With PET-OMat-S (machine-learned potential), we obtain for Ni6PtGe4 (P3m1, trigonal) (+3% shear strain between [11-20] and [0001]) a strain energy Es of 0.949 meV per atom and a shear stress τ of 0.786 GPa. Calculations on BeHg3S2Se2 (R3m, rhombohedral) with r²SCAN yield a B0 of 58 GPa. With LDA, we obtain for PuMn2 (P6_3/mmc, hexagonal) (remark: doubtful) a net spin moment of 0.82 Bohr magnetons per atom. With GW (G₀W₀@r²SCAN), we obtain for CaAl2As2 (P6_3/mmc, hexagonal) a calculated E_gap of 1.05 eV. Calculations on NbGaO2 (R-3m, rhombohedral) with MACE-MPA-0 (machine-learned potential) yield a lowest optical phonon frequency at Γ (imaginary shown as negative) of 62.49 1/cm. With WC, we obtain for MgCdZnSe3 (P6_3mc, hexagonal) a calculated E_gap of 0.93 eV. Calculations on C4H5N3O2 (P1, triclinic) (at 4 GPa) with PBEsol+D3(BJ) yield a calculated minimum direct band gap of 1.902 eV. With r²SCAN, we obtain for TcPt3O6 (Cmmm, orthorhombic) (-3% biaxial strain in the (010) plane) a length of lattice vector a of 6.541 Å, a unit-cell parameter b of 10.12 Å, a unit cell dimension c of 3.323 Å, a ρ of 11.77 g cm⁻³, a mean nearest-neighbour distance of 2.006 Å and a shortest O nearest-neighbour distance of 1.964 Å. Calculations on Pb3Sn2Se5 (I4/mmm, tetragonal) (+1% biaxial strain in the (001) plane) with MACE-MPA-0 (machine-learned potential) yield a volume of 29.7 Å³/atom. With HSE06, we obtain for Ca2LiGa3Al4 (P-4m2, tetragonal) a calculated E_gap of 0.00 eV. Calculations on ZnInGaO4 (Imma, orthorhombic) with r²SCAN yield an electron effective mass of 0.23 m₀. Experimentally, ZnInGaO4 (amorphous) has an electron mass of 0.34 m_e. With PBEsol, we obtain for hexagonal close-packed Pd a volume of 14.7 Å³/atom. In experiments on Pd (Fm-3m), the volume is 14.75 Å³/atom (diffraction). Calculations on Ni2HfSi (Pmma, orthorhombic) with LDA (remark: doubtful: it includes the strain energy of another functional's geometry) yield a ΔHf of -0.63 eV/atom. Calculations on GeCl2Br2 (C2/c, monoclinic) (at 3 GPa) with HSE06+D3 yield a largest Cl–ligand distance in the first coordination shell of 2.113 Å and a volume change of -25.14 %. Calculations on MnIr3 (I4/mmm, tetragonal) (spins up-up-down) with PBEsol yield a calculated E_gap of 0.00 eV. Calculations on Nb2C (P-3m1, trigonal) (+1.5% biaxial strain in the (10-10) plane) with TM yield a DOS near EF (about ±0.2 eV) of 0.398 states/eV per atom, a mean Fermi speed of 3.546 10⁵ m/s, a strain energy Es of 6.550 meV per atom and a mean in-plane stress (negative in compression) of 5.282 GPa. With r²SCAN, we obtain for Na2LiPSe4 (I-4, tetragonal) an electron effective mass of 0.73 m₀. With MS0, we obtain for NaAg3HfS4 (Imm2, orthorhombic) (remark: doubtful) a hole conductivity effective mass (directional harmonic mean) of 0.860 m₀. With SevenNet-l3i5 (machine-learned potential), we obtain for Ba2Bi2O5 (P21/c) a volume of 20.0 Å³/atom. With rev-vdW-DF2, we obtain for Mo3TiTe8 (C2/m) (on the lattice of Zr3TiTe8) a mean nearest-neighbour distance of 2.786 Å and an avg. NN distance at the Mo site (6 neighbors) of 2.820 Å. With HSE06+D3, we obtain for LaOBr (P4/nmm, tetragonal) (on the lattice of YOBr) a calculated E_gap of 5.02 eV. Experiment gives unstrained LaOBr (P4/nmm) a band gap of 5.35 eV (powder, diffuse reflectance). With DD-RSH-CAM, we obtain for CS2 (Pnma, orthorhombic) a calculated E_gap of 5.90 eV. Calculations on Rb2NbBr4I2 (I4/mmm, tetragonal) with PBEsol yield a ΔHf of -1.33 eV/atom. With GW (G₀W₀@r²SCAN), we obtain for CrSeBr (C2/m, monoclinic) (spins up-up-down) a calculated E_gap of 2.35 eV.